compound; symmetry; case; method; remark; result; expt.
Ba2SrHgO4; #10; -; SCAN+rVV10; -; CBM effective mass 0.40 m_0; -
Ga3Al2P4As; #160; biaxially strained by +0.5% in the (0001) plane; MS1; -; "hole effective mass (harmonic mean over directions) 0.259 m_0; E_strained − E_unstrained 0.625 meV/atom; average in-plane stress (tensile positive) 0.970 GPa"; -
Rh3Ni; #166; -; r²SCAN; doubtful: it includes the strain energy of another functional's geometry; heat of formation 0.04 eV atom⁻¹; -
HfTiSi; #129; -; GGA-PBEsol; without LO-TO splitting; ω_max(Γ) 366 cm-1; -
In2AsSb; #115; -; RPA@r2SCAN; -; energy relative to the ordered R3m structure -5.309 meV/atom; -
KAlSe2; #140; biaxially strained by -1.2% in the (001) plane; GGA-PBEsol; -; "optical transition energy (median) 5.804 eV; E_strained − E_unstrained 1.436 meV/atom; average in-plane stress (tensile positive) -0.733 GPa"; -
AlPS2Se2; #1; -; r²SCAN; -; ε_s 7.5; -
Ta5Mn4Ni; P4/mmm; +3% biaxial strain in the (001) plane; GGA-PBEsol; -; volume 14.3 A^3/atom; -
LuBiAl2O6; #123; -; HSE; -; theoretical energy gap 4.22 eV; -
TaWSi4; #129; -; HSE; doubtful: it includes the strain energy of another functional's geometry; heat of formation -0.41 eV atom⁻¹; -
TaCo4Al5; #123; biaxially strained by +1% in the (001) plane; vdW-DF2; -; "electronic density of states near the Fermi level (within about 0.2 eV) 0.591 states/eV per atom; E_strained − E_unstrained 2.297 meV/atom; average in-plane stress (tensile positive) 2.489 GPa"; -
AgCu2I4; P-42m; at 1 GPa; GGA-PBEsol; -; "R at 589 nm 10.61 %; refractive index n (λ = 589 nm) 1.955; optical extinction coefficient at a wavelength of 589 nm 0.126; refractive index n (λ = 193 nm) 2.437; optical extinction coefficient at a wavelength of 193 nm 1.581"; -
Ir2Bi5O12; #12; -; GGA-PBEsol; -; "unit cell dimension a 12.64 angstrom; unit-cell edge length b 6.157 angstrom; unit-cell edge length c 7.324 angstrom; calculated density 9.859 g/cm3; average nearest-neighbour interatomic distance 2.166 angstrom; lattice parameter β (conventional cell) 106.7 °"; -
Zr2TiPtS8; #10; +1.2% uniaxial strain parallel to [010]; r2SCAN+D3(BJ); -; volume 21.0 A^3/atom; -
Tl2MgFCl3; #71; -; r²SCAN; -; CBM effective mass 0.38 m_0; -
Al2Au2Sn; #156; -; GGA-PBEsol; -; volume 20.6 A^3/atom; -
CaSnC2O6; #148; biaxially strained by -1.5% in the (0001) plane; SevenNet-l3i5 (machine-learned potential); -; volume 13.5 A^3/atom; -
CaGe2Te3; Immm; -; r²SCAN; -; volume 28.9 A^3/atom; -
cubic spinel cadmium indium oxide; -; at 12 GPa; HSE; -; volume 13.0 A^3/atom; CdIn2O4 (Fd-3m) at ambient pressure: volume 13.75 Å³/atom (diffraction)
AuBGeS4; #82; keeping the AgBGeS4 lattice; vdW-DF-cx; -; CBM effective mass 0.25 m_0; -
Ni8CuAu3; P-6m2; -; GAM; -; "electronic density of states near the Fermi level (within about 0.4 eV) 1.515 states/eV per atom; spin polarization around the Fermi energy -72.50 %; largest local spin magnetic moment μ_spin 0.621 μB"; -
Y3PdNiCuGa3; P-6; -; GGA-PBEsol; without LO-TO splitting; ω_max(Γ) 208 cm-1; -
tetramanganese nitride; #221; +0.8% uniaxial strain parallel to [111]; GGA-PBEsol; doubtful; volume 10.1 A^3/atom; unstrained Mn4N (Pm-3m): volume 11.57 Å³/atom (diffraction)
Au4Ag2Sn3; C2/m; -; PET-OMAD-S (machine-learned potential); -; compression modulus 92 GPa; -
BeHgZn2Te2Se2; #1; -; r²SCAN; -; hole effective mass (harmonic mean over directions) 0.268 m_0; -
Nb2Ir3Co3; P-6m2; -; PET-OMat-S (machine-learned potential); -; compression modulus 251 GPa; -
GaAl4N5; #87; -4.5% uniaxial strain parallel to [100]; DD-r2SCANH; -; theoretical energy gap 5.38 eV; -
CrPtPdNi; #10; biaxially strained by +0.8% in the (010) plane; GGA-PBEsol; -; "electronic density of states near the Fermi level (within about 0.4 eV) 1.260 states/eV per atom; largest local spin magnetic moment μ_spin 2.836 μB; E_strained − E_unstrained 2.025 meV/atom; average in-plane stress (tensile positive) 3.047 GPa"; -
TiFeIrZn; #216; moments at tetrahedral angles; HSE; -; net spin moment 0.00 μB/atom; -
In3Ga2P4As; #119; at 1.5 GPa; GGA-PBEsol; -; volume 23.2 A^3/atom; -
double perovskite Ba2YSbO6; -; -; PET-OMAD-S (machine-learned potential); -; volume 14.9 A^3/atom; -
TaW2Rh; #225; -; GGA-PBEsol; -; "electronic density of states near the Fermi level (within about 0.2 eV) 1.373 states/eV per atom; avg. Fermi velocity v_F 2.655 10⁵ m/s"; -